{"formula": "SiCl2 adsorbed on the Si-terminated C54-TiSi2(111) surface precovered with 8.8 Si atoms/nm²", "case": "A = 1.36 nm²", "xc": "rev-vdW-DF2", "remark": "this method missed its lab check on clean surfaces", "adsorption energy, with more negative values meaning stronger binding [eV]": -1.83, "change in adsorbate binding energy from the clean surface (positive = weakened, negative = strengthened) [eV]": 0.13}
{"formula": "bare W(110)", "case": "reaction HfCp(OMe)3 → C8H13HfO3* + H* (by C-H scission; HfCp(OMe)3 = (cyclopentadienyl)trimethoxohafnium) at a full inhibitor layer of acetic acid (bound by AcOH → C2H3O2* + ½ H2; 7.4 per nm²), less one molecule per cell,, 1.48 nm² cell", "xc": "r2SCAN+rVV10", "remark": "not checked against measurements", "ΔETS (vs. separated reactants) [eV]": 1.30, "activation barrier from the adsorbed state [eV]": 1.73, "change in transition-state energy on inhibition, inhibited minus uninhibited, most favourable site on each surface [eV]": 4.59}
{"formula": "aqueous cleavage of the Ga-N bond of [Ga(OH)3-NH2]⁻ (a cluster model of GaN in an alkali) by water", "case": "hydrolysis in pure H₂O, 3 explicit waters in addition to the reactants", "xc": "ωB97M-V/C-PCM//B3LYP-D4", "remark": "this method missed its lab check; includes the metal's uptake of water; the metal may hold too few waters", "G_rel of the reactant complex (RC) at 25 °C, with the infinitely separated reactants set to zero [kJ mol⁻¹]": -31.3, "ΔG‡ (Ga–N cleavage, 25 °C, vs. separated reactants) [kJ mol⁻¹]": -33.5, "Gibbs free energy of the product complex relative to the separated reactants at 25 °C [kJ mol⁻¹]": -46.1}
{"formula": "gas-phase dissociative electron attachment e⁻ + RuCpMe(CO)2 → RuMe(CO)2⁻ + Cp", "xc": "ωB97M-V//ωB97X-D3(BJ)", "remark": "not checked against measurements", "thermochemical reaction threshold ΔE(0 K) [eV]": 2.43}
{"formula": "BN", "sg": "P63mc", "case": "inversion domain boundary of the type IDB* on (11-20)", "xc": "DFT-r2SCAN", "remark": "not checked against measurements", "planar fault energy [mJ/m²]": 926}
{"formula": "the Σ29 (520)[001] symmetric tilt grain boundary in CsCl-type RhAl", "xc": "PBEsol + Landauer transport", "remark": "the same calculation in r2SCAN missed its lab check on pure metals' clean boundaries", "specific resistance [fΩ m²]": 3.92, "mean electron reflectivity [%]": 64.1, "Landauer–Büttiker conductance per unit area [×10¹⁵ S/m²]": 0.1636}
{"formula": "Cl adatom on a freestanding InSe monolayer", "xc": "dielectric-dependent range-separated hybrid r2SCAN", "favored charge state with the Fermi energy at the gap centre [e]": 1, "most positive stable charge state [e]": 1, "most negative stable charge state [e]": -1}
{"formula": "gaseous ZnEt", "case": "name: ethylzinc", "xc": "r2SCAN-D4//ωB97X-D3(BJ)", "remark": "not checked against measurements", "vertical ionization energy [eV]": 7.20, "ionization energy (adiabatic) [eV]": 7.09, "vertical electron affinity [eV]": 0.60, "adiabatic EA [eV]": 0.68, "VDE (anion) [eV]": 0.72}
{"formula": "amorphous mixed oxide of indium, gallium and zinc in the atomic proportions 1:3:6", "case": "O atom (bonded to 1 Ga and 2 Zn; 2.67 Å from the defect) at interstitial H (charge -1; as H on metal; nearest metals Zn at 1.6 Å, Ga at 2.4 Å, Zn at 2.8 Å, Zn at 2.9 Å and Zn at 3.0 Å)", "xc": "HSE06 on r2SCAN geometries", "remark": "such values missed their lab check; a learned potential made the glass; usually not the lowest form at this charge", "C_Q (e²qQ/h) of ¹⁷O [MHz]": 4.49}
{"formula": "process Ga(O)H(g) + e⁻ → GaO(g) + H⁺(g) + 2e⁻", "xc": "r2SCAN-D4//ωB97X-D3(BJ)", "remark": "not checked against measurements", "thermochemical reaction threshold ΔE(0 K) [eV]": 16.54}
{"formula": "In2O3 in the amorphous phase", "case": "O atom (bonded to 3 In; to 4 In without the defect; 2.04 Å from the defect) at interstitial H (charge -1; as a hydroxyl; nearest metals In at 2.6 Å, In at 2.7 Å, In at 3.0 Å, In at 3.1 Å and In at 3.2 Å)", "xc": "DFT-r2SCAN", "remark": "not checked against measurements; a learned potential made the glass; it may ionize in a larger cell; metals trap two of the electrons, and in HSE06 such forms are almost never as stable as charge +1; includes a lasting rearrangement of the glass; without the cell's charged background, about 0.2 eV higher per unit of positive charge; with the core hole its sign may differ", "initial-state ΔBE(O 1s) vs. the O mean in the defect-free film [eV]": -0.38, "defect-induced initial-state shift in the O 1s binding energy of the same atom [eV]": -0.83}
{"formula": "gas-phase dissociative electron attachment e⁻ + InMe(CF3) → In(CF3) + CH3⁻", "xc": "CCSD(T)//ωB97X-D3(BJ)", "remark": "not checked against measurements", "thermochemical reaction threshold ΔE(0 K) [eV]": 0.82}
{"formula": "gas-phase dissociation HfCl(NMe2)3⁻ → HfCl(NMe2)2⁻ + NMe2", "xc": "ωB97M-V//ωB97X-D3(BJ)", "remark": "not checked against measurements; the ion is at best metastable; a dipole-bound anion wouldn't show in this basis", "fragmentation energy at 0 K [eV]": 3.34}
{"formula": "CH3 on Rh(211)", "xc": "r2SCAN+rVV10//rev-vdW-DF2", "remark": "the same calculation in rev-vdW-DF2 missed its lab check on binding energies; the slab's lower magnetic state isn't used", "ΔG_ads (harmonic approximation, 200 °C, 10 Pa) [eV]": -1.20, "ΔG_ads (harmonic approximation, 300 °C, 10 Pa) [eV]": -0.97, "ΔG_ads (harmonic approximation, 400 °C, 10 Pa) [eV]": -0.73}
{"formula": "gas-phase unimolecular decomposition of the CoF(CO) cation to Co(CO) + F⁺", "xc": "ωB97M-V//ωB97X-D3(BJ)", "remark": "not checked against measurements; spin-contaminated", "fragmentation energy at 0 K [eV]": 14.27}
{"formula": "lone titanium adatom on otherwise adsorbate-free β-Si3N4(0001)", "case": "not restricted to non-reactive adsorption", "xc": "HSE06+D3(BJ)//r2SCAN+rVV10", "remark": "the same calculation in r2SCAN+rVV10 missed its lab check; it reacts with the surface, and a lower structure may well be missing; the surface is metastable, as it has a lower form", "adsorption energy relative to the isolated gas-phase atom (positive = exothermic) [eV]": 6.34}
{"formula": "amorphous mixed oxide of indium, gallium and zinc in the atomic proportions 4:1:1", "case": "In atom (bonded to 6 O; 3.98 Å from the defect) at an O vacancy holding one H (charge -1; as H on metal; the missing O was bonded to 2 In and 1 Ga; nearest metals In at 1.7 Å, In at 1.8 Å, In at 2.1 Å, In at 3.0 Å and In at 3.6 Å)", "xc": "LAK on r2SCAN geometries", "remark": "such values missed their lab check, which had only other elements; a learned potential made the glass; it may ionize in a larger cell; metals trap two of the electrons, and in HSE06 such forms are almost never as stable as charge +1", "¹¹⁵In C_Q [MHz]": 165}
{"formula": "amorphous mixed oxide of indium, gallium and zinc in the atomic proportions 5:1:6", "case": "O atom (bonded to 2 In, 1 Ga and 1 Zn at 1.89 to 2.44 Å), defect-free, melt-quenched sample 1", "xc": "LAK on r2SCAN geometries", "remark": "such values missed their lab check; a learned potential made the glass", "C_Q (e²qQ/h) of ¹⁷O [MHz]": -2.82}
{"formula": "amorphous mixed oxide of indium, gallium and zinc in the atomic proportions 3:1:1", "case": "In atom (bonded to 6 O at 2.08 to 2.27 Å), defect-free, melt-quenched sample 1", "xc": "HSE06 on r2SCAN geometries", "remark": "such values missed their lab check, which had only other elements; a learned potential made the glass", "¹¹⁵In C_Q [MHz]": 108}
{"formula": "PtSi", "sg": "Pnma", "case": "(001) surface, outer planes as cut: Pt/Si/Si/Pt at depths of 0.0/0.7/1.7/2.3 Å, axes: 5.7 × 3.6 × 6.0 Å", "lab value": "PtSi (Pnma): work function = 5.4 eV (approximate mid-value of reported values)", "xc": "optB88-vdW//rev-vdW-DF2", "remark": "not checked against measurements", "vacuum work function [eV]": 5.02}
{"formula": "amorphous mixed oxide of indium, gallium and zinc in the atomic proportions 1:3:2", "case": "O atom (bonded to 3 Ga at 1.88 to 1.90 Å), defect-free, melt-quenched sample 1", "xc": "HSE06 on r2SCAN geometries", "remark": "such values missed their lab check; a learned potential made the glass", "C_Q (e²qQ/h) of ¹⁷O [MHz]": 6.65}
{"formula": "HfPdSi", "sg": "Pnma", "case": "short axis b, intermediate axis a, long axis c", "lab value": "a = 6.57, b = 3.874, c = 7.565 Å (diffraction, on the paper's own axes)", "xc": "DFT-r2SCAN", "length of lattice vector a [angstrom]": 6.571, "unit-cell edge length b [angstrom]": 3.868, "cell length c [angstrom]": 7.563}
{"formula": "wurtzite ZnO", "sg": "P63mc", "case": "Cd on Zn's site, neutral, 1e20 defects/cm³", "xc": "PBEsol (partly with r2SCAN force constants) + T-matrix and Boltzmann transport", "remark": "the same calculation in r2SCAN missed its lab check", "mean phonon-defect scattering rate τ⁻¹ at 1.5 THz from the mass perturbation VM alone [ns⁻¹]": 0.76, "mean phonon-defect scattering rate τ⁻¹ at 2 THz from the mass perturbation VM alone [ns⁻¹]": 4.1, "mean phonon-defect scattering rate τ⁻¹ at 3 THz from the mass perturbation VM alone [ns⁻¹]": 18, "mean phonon-defect scattering rate τ⁻¹ at 4 THz from the mass perturbation VM alone [ns⁻¹]": 13}
{"formula": "gaseous CoBr(CO)", "case": "name: bromo(carbonyl)cobalt", "xc": "ωB97M-V without VV10//ωB97X-D3(BJ)", "μ_tot [D]": 4.10}
{"formula": "titanium substituted for silicon at the coherent interface between C54-phase TiSi2(001) and oxygen-terminated alpha-quartz SiO2(0001)", "case": "substituting for Si 1.0 Å from the interface plane, towards the SiO2, one antisite atom per 0.59 nm², matched at 1:1 surface cells, rotated by 0.1°, SiO2 strained by -2.9% and -3.4%, with a the shortest axis and c the longest", "xc": "DFT-r2SCAN", "remark": "not checked against measurements; an idealized interface, with no sites tried inside the SiO2; the antisite atom relaxes over 1 Å off that site", "ΔE_seg from a substitutional site in bulk TiSi2 (negative = attractive) [eV]": -2.35}
{"formula": "gas-phase reaction BEt3 + NH3 → BEt2(NH2) + C2H6", "xc": "PBE0-D3(BJ)", "magnitude of the imaginary frequency at the transition state [cm⁻¹]": 1398, "length of the N-H bond being cleaved at the first-order saddle point [angstrom]": 1.314, "length of the B-C bond being cleaved at the first-order saddle point [angstrom]": 1.862, "C···H separation in the TS structure for the nascent bond [angstrom]": 1.374, "B···N separation in the TS structure for the nascent bond [angstrom]": 1.592}
{"formula": "the (104)[010] symmetric tilt grain boundary in C11b WSi2", "xc": "PBEsol + Landauer transport", "remark": "the same calculation in r2SCAN missed its lab check on pure metals' clean boundaries; sensitive to the cell, as the crystal has few channels; may not be converged", "specific resistance [fΩ m²]": 9.58, "mean electron reflectivity [%]": 61.9, "Landauer–Büttiker conductance per unit area [×10¹⁵ S/m²]": 0.06465}
{"formula": "gas-phase dissociative ionization e⁻ + MoO2(NEtMe) → MoO2⁺ + NEtMe + 2 e⁻", "xc": "B2GP-PLYP-D3(BJ)//ωB97X-D3(BJ)", "remark": "not checked against measurements; spin-contaminated", "thermochemical reaction threshold ΔE(0 K) [eV]": 12.62}
{"formula": "beta-Ga2O3", "sg": "C2/m", "case": "Er on Ga's site, on the 4i site with 6 O neighbours at a mean 2.00 Å", "xc": "DFT-r2SCAN", "Q_Bader(Er), q = 0 [e]": 2.20}
{"formula": "reaction Ta((CH3)3CN)(N(CH3)2)3* → Ta((CH3)3CN)(N(CH3)2)2* + N(CH3)2* on N-terminated ε-TaN(10-11)", "xc": "harmonic transition-state theory on rev-vdW-DF2", "remark": "this method missed its lab check on barriers", "log10 kf(200 °C) in s⁻¹": 13.0, "log10 kf(300 °C) in s⁻¹": 13.0, "log10 kf(400 °C) in s⁻¹": 13.0, "log10 of the reverse rate constant in s⁻¹ at 300 °C, per site at unit coverages": -6.2, "log10 γ at 300 °C, γ = reaction probability per gas-surface collision": 0.0}
{"formula": "MoOI2(a) → MoOI(a) + I(a) on the Mo(110) surface with a preadsorbed oxygen density of 10.7 atoms/nm²", "case": "A = 1.12 nm²", "xc": "harmonic transition-state theory on optB88-vdW//rev-vdW-DF2", "remark": "the same calculation in rev-vdW-DF2 missed its lab check on clean surfaces' barriers; the layer rearranges into a higher form than its reference, and a lower one may exist; the layer has a lower arrangement that the search missed; the barrier may be too high, as the path starts above the reactants' lowest state; no saddle, and the path may rise further", "log10 of the reverse rate constant in s⁻¹ at 300 °C, per site at unit coverages": -8.2}
{"formula": "baddeleyite-type HfO2", "case": "La(Hf) defect, charge 0, spin 1/2, about C1 symmetry, nucleus: Hf with 7 O at 2.03 to 2.22 Å, 3.12 Å from the atom with the most spin", "xc": "DFT-HSE06", "remark": "the isotropic part lacks core polarization", "¹⁷⁷Hf A-tensor eigenvalue of smallest magnitude [MHz]": -6.93, "¹⁷⁷Hf HFC principal value Aii (second largest in magnitude) [MHz]": -7.05, "largest-magnitude principal value of the ¹⁷⁷Hf hyperfine tensor [MHz]": -7.94}